Calculated properties

Crystal  Space group  Method  Theoretical VBM–CBM gap [eV]  observed
CaZn₂N₂  P3̄m1  hybrid DFT (HSE06)  1.89  band gap 1.98 eV (trigonal, isostructural to CaMg2N2, ceramic, 10 K, photoluminescence)